{"compound": "monoclinic lanthanum tantalate", "system": "S_O (site 4 of 4), 1/16 substitution", "method": "PBE0", "calculated width of the largest electronic gap close to EF [eV]": 4.476, "calculated energy of the lowest unoccupied state relative to the highest occupied state [eV]": 4.476}
{"compound": "tetragonal RhRu4Ti5", "space_group": "P4/mmm, No. 123", "method": "PET-OMAD-S (machine-learned potential)", "ΔHf [eV atom⁻¹]": -0.75}
{"compound": "triclinic BiSrNO5", "space_group": "P1, No. 1", "system": "Sb_Bi, 1/4 substitution", "method": "DFT-r2SCAN", "substitutional energy [eV]": -0.41}
{"compound": "Y2Pt2Bi", "space_group": "P4/mbm", "system": "neutral Y vacancy, 30-atom cell, from the pure elements", "method": "PET-OMAD-S (machine-learned potential)", "formation energy E_f [eV]": 4.09}
{"compound": "tetragonal ZnCdS2", "space_group": "I-42d, No. 122", "system": "(110) surface, 4.0 Å slab", "method": "DFT-HSE06", "mean distance to the closest neighbouring atom [Å]": 2.314, "z_max − z_min of the slab's atomic positions [Å]": 2.555, "shortest interatomic distance [Å]": 2.258}
{"compound": "cubic triiron silicide", "space_group": "Fm-3m, No. 225", "method": "DFT-PBEsol", "N(E) within ~0.4 eV of EF [states/eV per atom]": 0.925, "DOS spin polarization near EF [%]": 19.67, "modulus of rigidity (Hill average) [GPa]": 111.6, "isotropic Young's modulus in the Voigt–Reuss–Hill (VRH) scheme [GPa]": 287.6, "elastic stiffness constant C11 [GPa]": 310.6, "elastic stiffness constant C12 [GPa]": 184.8, "measured": "shear modulus = 88 GPa (experimental value quoted from Rausch and Kayser), Young's modulus = 203.07 GPa, C11 = 234.09 GPa (DO3), C12 = 156 GPa (single crystal, 293 K, ultrasonic)"}
{"compound": "Ir4SbAs3Te4", "space_group": "P1", "method": "DFT-PBEsol", "me* [m_e]": 0.68}
{"compound": "tetragonal Ga2Ni5Si", "space_group": "I4/mmm, No. 139", "system": "neutral V_Si, supercell size: 32 atoms", "method": "DFT-HSE06", "N(E) within ~0.4 eV of EF [states/eV per atom]": 0.409}
{"compound": "Pt2Zn3Sn2", "space_group": "P63/mmc", "system": "In substituting for Zn (9-fold site), 1 in 18", "method": "optB88-vdW", "remark": "doubtful: it includes the strain energy of another functional's geometry", "substitutional energy [eV]": 0.48}
{"compound": "trigonal diyttrium carbide", "space_group": "P-3m1, No. 164", "system": "(11-20) surface, 3.5 Å slab", "method": "DFT-r2SCAN", "mean distance to the closest neighbouring atom [Å]": 2.257, "z_max − z_min of the slab's atomic positions [Å]": 1.834, "shortest interatomic distance [Å]": 2.257}
{"compound": "monoclinic AlWO4", "space_group": "C2/m, No. 12", "method": "r²SCAN0", "calculated width of the largest electronic gap close to EF [eV]": 3.335, "calculated energy of the lowest unoccupied state relative to the highest occupied state [eV]": 3.335}
{"compound": "tetragonal PbSnNi4Yb2", "space_group": "P4/mmm, No. 123", "method": "DFT-PBEsol", "ΔHf [eV atom⁻¹]": -0.14}
{"compound": "monoclinic Nb2ScMgN4", "space_group": "P2/m, No. 10", "system": "neutral V_Sc, supercell size: 32 atoms", "method": "DFT-r2SCAN", "avg. 1NN radial relaxation around the defect (+ outward, − inward) [Å]": 0.099, "displacement d_max of the most displaced host atom [Å]": 0.155}
{"compound": "orthorhombic Nb2HfP", "space_group": "Cmcm, No. 63", "system": "(010) surface, 9.8 Å slab", "method": "DFT-HSE06", "N(E) within ~0.2 eV of EF [states/eV per atom]": 0.596}
{"compound": "hexagonal GaTi6Si", "space_group": "P-6m2, No. 187", "system": "Al_Si, 1/6 substitution", "method": "DFT-HSE06", "substitutional energy [eV]": 0.71}
{"compound": "Ti3Ta3Si4", "space_group": "C2", "system": "Sb substituting for Si (site 3 of 3), 1 in 12", "method": "r²SCAN+SOC", "remark": "doubtful: it includes the strain energy of another functional's geometry", "substitutional energy [eV]": 2.11}